Calculated properties

Within DFT-PBEsol, PtCu5 (space group P4/mmm, #123) is found to have an incompressibility of 172 GPa.

stannite-type Cu2MnGeSe4 was studied in DFT-PBEsol, where its DOS within ~0.4 eV of EF equals 0.227 states/eV per atom, its spin polarization near the Fermi level equals 12.11 % and its highest spin magnetic moment among all atomic sites equals 4.029 Bohr magnetons.

Sn_Al in AgZn2AlS4 (space group I-42m, #121) (1-in-4 replacement) was studied in DFT-HSE06, where its theoretical max. energy gap near EF equals 1.904 eV and its theoretical energy of the lowest unoccupied state relative to the highest occupied state equals 0.000 eV.

La2Sb (space group I4/mmm, #139) was studied in DFT-r2SCAN, where its cell volume per atom equals 33.0 Å^3/atom. In experiments on La2Sb (I4/mmm), the volume is 32.32 Å³/atom (diffraction).

V_Nb^0 (site 1 of 2) in Nb2WSe2Te4 (space group P3m1, #156) (cell size N_atoms = 36) was studied in HSE03, where its DOS within ~0.4 eV of EF equals 0.377 states/eV per atom.

MnGaSi (101) (space group I4/mmm, #139) (d_slab = 8.7 Å) was studied in DFT-r2SCAN (remark: doubtful), where its ⟨dNN⟩ equals 2.395 Å, its height difference between the highest and lowest nuclei in the film equals 8.270 Å and its closest atom–atom distance equals 2.327 Å.

Within DFT-PBEsol, VRuCoSi3 (space group R3m) is found to have a DOS within ~0.4 eV of EF of 0.634 states/eV per atom.

Ge_Al (5-fold site) in LaCoAl6 (space group P4/mmm, #123) (1-in-24 replacement) was studied in DFT-r2SCAN, where its ΔE_sub equals -0.70 eV.